| compound | space group | case | theory | result | measured |
|---|---|---|---|---|---|
| TaFe4Hg | No. 216 | - | r2SCAN meta-GGA | bulk modulus B0 138 GPa | - |
| carbon dioxide | No. 62 | P = 2 GPa | r²SCAN+D3(BJ) | volume per atom 12 Å^3/atom | CO2 (Pa-3) at ambient pressure: volume = 14.82 Å³/atom (150 K, diffraction) |